{"compound": "orthorhombic cesium gold silver chloride CsAuAgCl3", "space_group": "Ama2", "method": "GGA-PBE", "remark": "doubtful", "hole conductivity effective mass (directional harmonic mean) [m_0]": 3.336}
{"compound": "In2GaAlO6", "space_group": "P-6m2", "system": "+1% biaxial strain in the (11-20) plane", "method": "MACE-MPA-0 (machine-learned potential)", "E_strained − E_unstrained [meV per atom]": 1.839, "average in-plane stress (tensile positive) [GPa]": 2.538}
{"compound": "TlGaBi2", "space_group": "P4/mmm", "system": "on the lattice of TlInBi2", "method": "SevenNet-0 (machine-learned potential)", "C44 [GPa]": 2.29}
{"compound": "Nb3V3As2", "space_group": "R32", "system": "+1.6% uniaxial strain along [11-20]", "method": "LDA", "atomic volume [Å3/atom]": 14.4}
{"compound": "6H-SiC", "space_group": "P6_3mc", "system": "P63mc (form 2) before relaxation", "method": "PBE+D3(BJ)", "relative permittivity εr (electronic contribution, averaged over directions)": 7.071, "zero-frequency electronic refractive index (directional average)": 2.659, "extraordinary minus ordinary refractive index": 0.045, "expt.": "electronic permittivity = 6.52 (6H), refractive index = 2.6 (6H, visible range), size of the birefringence = 0.043 (6-layer polytype, at 589 nm, Thibault's sodium-light value)"}
{"compound": "orthorhombic Al3N2P", "space_group": "Amm2", "method": "PBE+D3(BJ)+SOC", "electron effective mass m* [m_0]": 0.24}
{"compound": "hexagonal tantalum rhenium telluride TaReTe4", "space_group": "P-6m2", "method": "optB88-vdW", "formation energy per atom [eV atom⁻¹]": 0.00}
{"compound": "H2PbRu2As2O10", "space_group": "C2/m", "method": "LDA", "remark": "not the ground state", "net spin moment [μB per atom]": 0.11}
{"compound": "monoclinic CoGeTe2", "space_group": "C2/m", "method": "MACE-MPA-0 (machine-learned potential)", "arithmetic mean of the Voigt and Reuss shear moduli [GPa]": 28.68, "aggregate Young's modulus Y (VRH) [GPa]": 74.81, "Poisson's ratio νH in the Hill approximation": 0.304, "longitudinal acoustic velocity (polycrystalline average) [km s⁻¹]": 3.726, "speed of sound (shear waves, polycrystal) [km s⁻¹]": 1.976, "Debye temperature from elastic constants [K]": 235.1}
{"compound": "orthorhombic manganese cobalt fluoride MnCoF4", "space_group": "Cmmm", "system": "[100] axis strained uniaxially by -0.8%", "method": "LDA+U", "net spin moment [μB per atom]": 0.33}
{"compound": "tetragonal ordered In0.5Ga0.5N", "space_group": "P-4m2", "system": "under biaxial strain of +0.5% in the (001) plane", "method": "HSE06@PBE", "theoretical band gap Eg [eV]": 1.34, "expt.": "In0.5Ga0.5N (alloy, wurtzite, P63mc): band gap = 1.75 eV (film, 295 K, optical absorption)"}
{"compound": "Zn3Te2S", "space_group": "Cmc21", "method": "mBJ", "electron effective mass m* [m_0]": 0.19}